Computed values

Q: What does r2SCAN meta-GGA give for Nb5W4 [I4/mmm]?
A: The volume per atom is 16.9 Å³ per atom.

Q: What does HSE06 hybrid DFT give for monoclinic NaTaN$_{2}$ [P2/c]?
A: The computed band gap E$_{g}$ is 2.33 eV.

Task: estimate the r2SCAN meta-GGA result for hexagonal Zr$_{5}$FeSb$_{3}$ (10-10) [P6$_{3}$/mcm].
Answer: DFT-r2SCAN adsorption energy of atomic hydrogen -1.12 eV, DFT-r2SCAN adsorption energy of atomic oxygen -2.85 eV and hydrogen adsorption energy minus oxygen adsorption energy with the r2SCAN meta-GGA functional 1.73 eV

Task: estimate the r2SCAN meta-GGA result for the (001) surface of MgAlSi [Pnma].
Answer: E$_{vac}$ − E$_{F}$ 3.77 eV

Task: estimate the r²SCAN+rVV10 result for the (100) surface of Sr5Bi3N [I4/mcm].
Answer: semilocal ionisation potential IP = E$_{vac}$ − E$_{V}$ 2.99 eV and EA (semi-local DFT) 2.23 eV

Task: estimate the r2SCAN meta-GGA result for monoclinic HfSn$_{9}$O$_{20}$ [C2/m].
Answer: heat of formation -2.05 eV per atom

Task: estimate the HSEsol result for triclinic Cs$_{8}$Sm$_{7}$Ge$_{8}$SbSe$_{32}$ [P1].
Answer: heat of formation -1.24 eV per atom

Task: estimate the r2SCAN meta-GGA result for orthorhombic Ca$_{3}$La$_{3}$Ge$_{4}$ [Amm2].
Answer: ρ 4.93 g/cm^3, energy relative to competing phases 34 meV/atom, cohesive energy E$_{c}$ 4.19 eV per atom and D(E$_{F}$) 0.39 per eV per atom

Task: estimate the r2SCAN meta-GGA result for a dilute Eu solute in HfRhSi [Pnma].
Answer: ΔH$_{sol}$(Eu on Hf site) 0.21 eV, solution energy of Eu on the Hf site at saturation 1.29 eV and volume change per Eu atom substituting for Hf 8.2 Å3

Experimentally, LiTa3O8 (C2/c) has a volume of 11.41 Å³/atom (diffraction).
Task: estimate the r2SCAN meta-GGA result for monoclinic LiTa$_{3}$O$_{8}$ [P2].
Answer: volume per atom 11.4 Å³ per atom

Q: What does r2SCAN meta-GGA give for hexagonal InMo$_{3}$Te$_{3}$ (10-10) [P6$_{3}$/m] (remark: on (10−10), N next to In, H to Te)?
A: The ΔE‡_diss(NH$_{3}$*, r²SCAN) is 2.28 eV, the NH$_{3}$ dissociation barrier starting from the gas-phase molecule at the r2SCAN level is 1.90 eV and the TS energy for NH$_{3}$ bond scission calculated with the r2SCAN meta-GGA is 1.898 eV.

Q: What does r2SCAN meta-GGA give for Y2CdIn [Fm-3m]?
A: The ρ is 6.41 g/cm^3, the energy relative to competing phases is -6 meV/atom, the cohesive energy E$_{c}$ is 3.45 eV per atom and the D(E$_{F}$) is 0.77 per eV per atom.

Task: estimate the r²SCAN+rVV10 result for monoclinic Hg$_{2}$TeCl$_{3}$ (10-2) [P2$_{1}$/c].
Answer: EA (semi-local DFT) 4.72 eV and semilocal ionisation potential IP = E$_{vac}$ − E$_{V}$ 7.11 eV

Task: estimate the r²SCAN+rVV10 result for Co2Ir [Cm].
Answer: ρ 14.23 g/cm^3, energy relative to competing phases 28 meV/atom, cohesive energy E$_{c}$ 5.83 eV per atom and D(E$_{F}$) 0.78 per eV per atom

Q: What does r2SCAN meta-GGA give for RbLi6TaO6 [R-3m]?
A: The G is 63 GPa and the Young modulus is 158 GPa.

Q: What does r2SCAN meta-GGA give for Li10Zn4O9 [P42/nmc]?
A: The volume per atom is 9.4 Å³ per atom.